| Formula | Space group | System | Theory | Remark | Result | lab value |
|---|---|---|---|---|---|---|
| K4HgAs2 | R-3m, no. 166 | - | GGA-PBE | - | volume 39.3 Å³ per atom | volume = 37.93 Å³/atom (diffraction) |
| Cu3Au-type Ag3Au | - | - | BLYP | - | volume 19.1 Å³ per atom | - |
| ZnCd3Se4 | I-42m, no. 121 | under uniaxial strain of -1.6% in the [110] direction | LDA | - | volume 22.6 Å³ per atom | - |
| ScPb2BiS6 | Fm-3m, no. 225 | - | HSE | - | calculated band gap 0.00 eV | - |
| Al2In2NAs2Sb | Pmm2, no. 25 | - | PET-OMAD-S (machine-learned potential) | - | lowest optical phonon at the zone centre (negative if imaginary) 46.98 cm⁻¹ | - |
| PtNiGe3 | P3m1, no. 156 | - | GGA-PBE | doubtful: it includes the strain energy of another functional's geometry | formation energy -0.13 eV per atom | - |
| ZrTi4N5 | R-3m, no. 166 | +1.6% biaxial (10-10) strain at constant perpendicular cell length | PET-OMat-S (machine-learned potential) | - | energy relative to the unstrained cell 9.629 meV/atom; mean in-plane stress, positive in tension 9.207 GPa | - |
| In2GaAl2P5 | Cm, no. 8 | - | GGA-PBEsol | - | shortest distance from In to its first shell of neighbours 2.514 Å; longest distance from In to its first shell of neighbours 2.539 Å | - |
| L10 iron platinum | - | - | GGA-PBEsol | without LO-TO splitting | highest zone-center phonon frequency 239 cm⁻¹ | - |
| aluminum arsenide (AlAs) | - | - | GW (G₀W₀@PBE) | - | calculated smallest direct gap 3.128 eV | smallest direct gap = 3.13 eV |
| MgZn7S6Se2 | P3m1 | -1.5% biaxial strain in the (0001) plane | r²SCAN | - | mean electron effective mass 0.19 electron masses | - |
| Li6CoCl8 | Fm-3m | - | r²SCAN | - | largest spin moment on one atom 2.607 μB | - |